Compound & Space group & System & Method & Remark & Result & lab value \\
\hline
BaAu3Ga2 & P6/mmm & Hg substituting for Au, 1 in 18 & r2SCAN & - & electronic density of states near the Fermi level (within about 0.4 eV) 0.411 states/eV per atom & - \\
tetragonal Ir3Si & I4/mcm & - & TM & - & electronic density of states near the Fermi level (within about 0.4 eV) 0.582 states/eV per atom & - \\
rhombohedral NbWS4 & R3m & point defect As_{S} (site 3 of 8), 1/24 substitution & r2SCAN+D3(BJ) & - & a-axis length 3.248 angstrom; unit cell dimension c 73.19 angstrom; mean dopant-site bond length (CN = 3) 2.612 angstrom; change in average atomic volume 0.345 % & - \\
trigonal ScInAl6N8 & P3m1 & neutral point defect v_{N} (site 6 of 8), 64-atom host supercell, chemical potentials taken from the elemental phases & SevenNet-l3i5 (machine-learned potential) & - & formation energy 5.29 eV & - \\
(110) monoclinic Pd2NiAu3Sn6 surface & C2/m & 4.0-Å-thick slab & r2SCAN & - & mean distance to the closest neighbouring atom 2.646 angstrom; distance between the top and bottom atomic planes of the slab 3.480 angstrom; minimum interatomic distance 2.570 angstrom & - \\
triclinic In6AlAs5Sb2 & P1 & neutral point defect In_{i}, 28-atom host supercell, chemical potentials taken from the elemental phases & PET-OMat-S (machine-learned potential) & - & formation energy 1.81 eV & - \\
monoclinic WSeTe & C2/m & ultrathin sheet, number of layers: 2 & rVV10 & - & work function 4.74 eV & - \\
triclinic As14Au2Te19 & P1 & far configuration & PET-OMat-S (machine-learned potential) & doubtful: it includes the strain energy of another functional's geometry & defect–defect interaction energy (negative if attractive) -0.481 eV & - \\
Pt5HgAl2 & Cmmm & - & PBEsol & - & mean atomic volume 15.2 Å3/atom & - \\
half-Heusler ErNiSb & F-43m & - & HSE06 & doubtful & calculated bandgap energy 0.26 eV & - \\
rhombohedral MgSc2GeO6 & R3 & neutral point defect O_{i}, periodic cell with 40 atoms & HSE06 & - & calculated width of the largest electronic gap close to EF 6.080 eV; calculated electronic gap between occupied and empty levels 6.080 eV & - \\
tetragonal MgZnSi2P4 & I-4 & point defect Ga_{Zn}, 1/5 substitution & PBEsol & - & calculated width of the largest electronic gap close to EF 1.082 eV; calculated electronic gap between occupied and empty levels 0.000 eV & - \\
orthorhombic Ta2NbWS8 & Pmm2 & point defect As_{S} (site 4 of 4), 1/32 substitution & optB88-vdW & - & electronic density of states near the Fermi level (within about 0.4 eV) 0.566 states/eV per atom & - \\
(110) tetragonal RuZn4 surface & I4/m & 4.4-Å-thick slab & HISS & doubtful: it includes the strain energy of another functional's geometry & specific surface energy 1.13 J/m2 & - \\
TiRu2Ni3Al4 & - & (110) slab, about 8 Å thick, with platinum in place of the outermost aluminum & HSE06 & - & work function 5.00 eV & - \\
HfZr4C5 & C2/m & - & r2SCAN & - & a-axis length 5.752 angstrom; b lattice parameter 3.321 angstrom; unit cell dimension c 13.70 angstrom & - \\
(100) monoclinic Y3Ag8 surface & C2/m & 9.1-Å-thick slab & HISS & - & work function 3.63 eV & - \\
tetragonal MnFeCo2Ni4 & P-4m2 & point defect Pd_{Ni} (next to 4 Co, 2 Fe, 2 Mn and 4 Ni), 1/16 substitution & r2SCAN & - & energy of substitution 0.13 eV & - \\
tetragonal Zr5Cu3 & P4/mmm & neutral point defect v_{Zr} (site 1 of 3), Zr-rich limit, 32-atom supercell & optPBE-vdW & doubtful: it includes the strain energy of another functional's geometry & formation energy 1.80 eV & - \\
SrVSbO6 & Cm & - & r2SCAN & - & formation energy -2.39 eV atom⁻¹ & - \\
orthorhombic SrPtGa3 & Cmcm & - & MACE-MPA-0 (machine-learned potential) & - & formation energy -0.69 eV atom⁻¹ & - \\
(10-10) rhombohedral Sc2Pd4ZnIn surface & R-3m & 3.9-Å-thick slab & r2SCAN & - & specific surface energy 1.44 J/m2 & - \\
tetragonal Ba2CrO3F & P4/nmm & - & HSE06 & - & calculated bandgap energy 3.48 eV & - \\
orthorhombic Cs2Rh2NiS4 & Fmmm & - & HSE06 & doubtful: it includes the strain energy of another functional's geometry & formation energy -0.91 eV atom⁻¹ & - \\
Pd5In2Ge & Pbam & - & r2SCAN & - & electronic density of states near the Fermi level (within about 0.4 eV) 0.352 states/eV per atom & - \\
Ir3Co & Pmmm & Ru substituting for Co, 25% Ru & WC & - & electronic density of states near the Fermi level (within about 0.4 eV) 1.087 states/eV per atom; spin polarisation near the Fermi level -2.37 %; total spin moment per cell 2.297 μB; maximum atom-resolved spin moment 1.097 μB & - \\
ScFe4Al8 & I4/mmm & - & PBEsol & - & electronic density of states near the Fermi level (within about 0.4 eV) 0.575 states/eV per atom; spin polarisation near the Fermi level -20.92 %; maximum atom-resolved spin moment 1.340 μB & ordered moment 1.19 μB (single crystal, for Fe, 8 K, single-crystal neutron diffraction) \\
MnRuIrGa & R3m & neutral Ir-on-Ga antisite, 32-atom cell & PBEsol & - & electronic density of states near the Fermi level (within about 0.4 eV) 0.662 states/eV per atom; spin polarisation near the Fermi level -4.98 %; total spin moment per cell 0.244 μB; maximum atom-resolved spin moment 3.003 μB & - \\
orthorhombic Zr2CoRh2Ni3 & F222 & - & PET-OMat-S (machine-learned potential) & - & mean atomic volume 14.0 Å3/atom & - \\
La2Pd2Ge & - & (100) slab, roughly 11 angstroms thick, using the ordered phase's crystallographic axes, outermost lanthanum atoms replaced by yttrium & rev-vdW-DF2 & - & work function 3.45 eV & - \\
Rb2ZrCl6 & I4/m & - & r2SCAN50 & - & mean atomic volume 29.2 Å3/atom & Rb2ZrCl6 (Fm-3m): volume 29.29 Å³/atom (diffraction) \\
tetragonal MgScPd6 & P4/mmm & neutral point defect Sc_{Mg}, periodic cell with 32 atoms & r2SCAN & - & mean outward displacement of first-shell atoms from the defect site 0.009 angstrom; displacement d_max of the most displaced host atom 0.017 angstrom & - \\